formula, space group, case, functional, remark, result, experiment
TaNbFe4In2, R-3m, -1.2% biaxial strain in the (0001) plane, DFT-PBE, -, average volume per atom 14.1 Å³ per atom, -
sodium vanadium oxide NaVO₂, "C2/m, no. 12", -, DFT (LDA), -, DOS within ~0.4 eV of E_F 0.569 states/eV per atom; maximum site-projected spin moment 1.643 Bohr magnetons, "ordered moment = 0.98 μB (powder, for V)"
SbSI, "P2₁/m, no. 11", -, PBE+D3(BJ), -, average volume per atom 31.7 Å³ per atom, SbSI (Pnma): volume = 29.73 Å³/atom (diffraction)
cesium nickel chloride CsNiCl₃, "P6₃/mmc, no. 194", [0001] axis strained uniaxially by +2.4%, TPSS, -, theoretical bandgap 1.58 eV, "unstrained CsNiCl3 (P63/mmc): optical gap = 3.51 eV (powder, diffuse reflectance)"
WO3, Pm-3m, +1% uniaxial strain along [001], MACE-MPA-0 (machine-learned potential), -, elastic strain energy 2.308 meV per atom; uniaxial normal stress (compression negative) 5.069 GPa, -
cubic LiI, -, P = 2 GPa, GW (G0W0 from PBE), -, theoretical lowest direct bandgap 6.262 eV, "LiI (rock salt, Fm-3m) at ambient pressure: band gap = 6.1 eV (mostly low-temperature values)"
Pb₂Sn₂I₇Br, -, "2D sheet, biaxial in-plane strain ε = +4%", DFT-PBE, doubtful, ionization energy 6.24 eV, -
BaCaTi2O6, P4mm, -, DFT-PBE, -, compression modulus 71 GPa, -
GaB₃N₂As₂, "Pmm2, no. 25", -, HSE06@PBE, -, theoretical lowest direct bandgap 1.950 eV, -
hafnium tungsten carbide HfWC, "P3m1, no. 156", -, PET-OMat-S (machine-learned potential), -, formation energy from the elements -0.45 eV/atom, -
lithium tantalum niobium sulfide Li₂TaNbS₆, "P4/m, no. 83", P = 6 GPa, DFT-PBE, -, average volume per atom 18.5 Å³ per atom, -
potassium magnesium arsenide KMgAs, "P6₃mc, no. 186", -, HSE06@PBE, -, theoretical bandgap 0.98 eV, -
VP2O7, P21/c, -, DFT-PBEsol, -, maximum site-projected spin moment 0.804 Bohr magnetons, -
FePd, Pm-3m, -, DFT-r2SCAN, not the ground state, DOS within ~0.2 eV of E_F 1.085 states/eV per atom; mean magnitude of the group velocity on the Fermi surface 3.513 10⁵ m/s; spin polarization near E_F -72.23 %; maximum site-projected spin moment 3.362 Bohr magnetons; relative energy E_rel vs. the CuPt-type polymorph 17.84 meV per atom, "FePd (CuAuI type, P4/mmm): ordered moment = 2.85 μB (for Fe)"
Ni, "Fm3̄m, no. 225", -, DFT-PBE, -, Debye temperature derived from elastic moduli 494.1 K, "Debye temperature = 375 K (fcc, mean value)"
anatase TiO₂, -, -, B3LYP, -, theoretical lowest direct bandgap 4.256 eV, smallest direct gap = 3.5 eV (anatase)